Compound  Symmetry  Case  Method  Cell volume per atom [A^3/atom]  observed
SrTiO3  Imma  -  MACE-MPA-0 (machine-learned potential)  12.2  SrTiO3 (Pm-3m): volume = 11.91 Å³/atom (diffraction)
orthorhombic SiS2  -  -  PET-OMAD-S+D3(BJ) (machine-learned potential)  22.2  volume = 24.96 Å³/atom (diffraction)
hexagonal ordered NiSe0.5S0.5  P-6m2, #187  -  PET-OMat-S (machine-learned potential)  14.4  -
BN  F-43m  -  PET-MAD-S 1.6 (machine-learned potential)  5.9  volume = 5.91 Å³/atom (diffraction)
monoclinic ZrVSe4  Pc, #7  +1.6% biaxial strain in the (001) plane  DFT (PBEsol)  21.6  -
rhombohedral AgCoO2  R-3m, #166  -  DFT-LDA  10.1  -
Li3PS4  I-42m  -  optB88-vdW  19.7  -
δ-WN  P-6m2  -1.5% biaxial strain in the (11-20) plane  DFT (PBE)  10.2  unstrained WN (P-6m2): volume = 10.23 Å³/atom (diffraction)
rhombohedral NbTe2  R3m, #160  -  r2SCAN+rVV10  27.1  NbTe2 (C2/m): volume = 26.20 Å³/atom (diffraction)
Si3C2Sn  P3m1  -  PET-OMat-S (machine-learned potential)  15.9  -
rhombohedral Ru2CoNiSi8  R3m, #160  -  DFT (PBE)  14.1  -
ZrTa2N3  P-3m1  -  PET-OMAD-S (machine-learned potential)  10.9  -